Simulation summary

compound	symmetry	case	measured	method	remark	result
ScVSe2Te2	P-6m2	-	-	r²SCAN	-	electronic density of states near the Fermi level (within about 0.2 eV) 0.528 states/eV per atom; spin polarization near the Fermi level -24.97 %; maximum spin magnetic moment on a single atom 1.358 μ_B
BaSb2Te4	-	sheet	-	GLLB-SC	-	CBM effective mass 0.14 m_0
HfGeO4 (hafnium germanate)	I-4m2, tetragonal	-	-	GGA-PBE	-	single-crystal elastic constant C13 132.0 GPa; single-crystal elastic constant C33 250.7 GPa; single-crystal elastic constant C44 46.61 GPa; Poisson's ratio (Voigt–Reuss–Hill average) 0.348; aggregate compressional wave velocity VP 6.105 km s⁻¹; transverse sound velocity vt of the polycrystalline aggregate 2.947 km s⁻¹
PbSiO4	I41md	-	-	MACE-MPA-0 (machine-learned potential)	-	E_f -1.70 eV atom⁻¹
CaSO4	Pmn21	-	CaSO4 (Cmcm): volume 12.63 Å³/atom (diffraction)	SevenNet-l3i5 (machine-learned potential)	-	atomic volume 13.7 Å³ per atom
LaBiAl2O6	I-42m	-1.5% uniaxial strain along [001], other dimensions held	-	LAK	doubtful	hole eff. mass (directional harmonic avg.) 1.650 m_0
Au3Ag2Sn	C2/m	-0.5% biaxial strain in the (001) plane	-	GGA-PBEsol	-	atomic volume 17.8 Å³ per atom
Hf3GeO8	P-43m, cubic	-	-	GW (G₀W₀@PBE)	-	calculated energy gap 5.92 eV
Ba2InNbO6 (barium indium niobate)	P4/mmm, tetragonal	(001) biaxial strain, ε = +1%	-	vdW-DF2	doubtful	CBM effective mass 0.47 m_0
Cu2ZnSnO4	P4mm, tetragonal	-	-	r²SCAN	-	electronic density of states near the Fermi level (within about 0.2 eV) 0.254 states/eV per atom
Sr2NCl (strontium nitride chloride)	R-3m, rhombohedral	(0001) biaxial strain, ε = -1%	-	HSE06@PBE	-	calculated minimum vertical band gap 3.001 eV
YBiTeSe	R3m, rhombohedral	-	-	r2SCAN+rVV10	-	electronic density of states near the Fermi level (within about 0.2 eV) 0.485 states/eV per atom; average band velocity magnitude at EF 4.780 10⁵ m/s
Fe4Pt5Ni7	P-4m2	+4.5% shear strain between [100] and [001]	-	MACE-MPA-0 (machine-learned potential)	-	E_strain 9.823 meV/atom; stress in shear 5.450 GPa
HfWSiPd	Pmmm, orthorhombic	-	-	GGA-PBE	-	bulk modulus B 185 GPa
MgLa2CrO6	P-1, triclinic	-	-	PBE+U	-	E_f -3.23 eV atom⁻¹
CsCl-type ScRu	-	uniaxially strained by -1.2% along [001]	unstrained ScRu (Pm-3m): volume 16.43 Å³/atom (diffraction)	GGA-PBE	-	atomic volume 16.4 Å³ per atom
LaLuCO	R3m	-1.5% uniaxial strain along [0001]	-	SevenNet-0 (machine-learned potential)	without LO-TO splitting	top zone-centre optical mode 489 1/cm
ordered Ge0.5Si2.5N4	R-3m, rhombohedral	under 6 GPa	-	GGA-PBE	-	atomic volume 8.6 Å³ per atom
NaCl-type barium monoselenide	-	-	density 5.02 g/cm³ (cubic, 298 K), a = 6.6 Å	r²SCAN	-	theoretical density 4.854 g/cc; average nearest-neighbour interatomic distance 3.332 Å; cell parameter a 6.664 Å; mean distance d_avg of the 6 nearest atoms from the Se site 3.332 Å
Li2La	Fd-3m	-	-	WC	-	atomic volume 25.2 Å³ per atom
CdAlGaS4	I-4, tetragonal	-	-	MACE-MPA-0 (machine-learned potential)	-	atomic volume 23.3 Å³ per atom
LaRu2Cd2B	P4/mmm	-	-	GGA-PBEsol	-	cell parameter a 4.255 Å; unit cell dimension c 5.937 Å; theoretical density 8.910 g/cc; average nearest-neighbour interatomic distance 2.451 Å; shortest bond length from B to its first coordination sphere 2.127 Å; first-shell B bond distance (max.) 2.127 Å
AgFeO2	Cmcm	+3% uniaxial strain along [100], other dimensions held	unstrained AgFeO2 (3-layer polytype, R-3m): optical gap 1.82 eV (powder, diffuse reflectance)	r2SCAN+rVV10	-	calculated energy gap 0.98 eV
open-framework Si (Si24)	Cmcm	-2.25% biaxial strain in the (001) plane	unstrained Si (Fd-3m): highest zone-centre phonon 520.9 cm⁻¹ (Raman)	DFT-LDA	without LO-TO splitting	top zone-centre optical mode 567 1/cm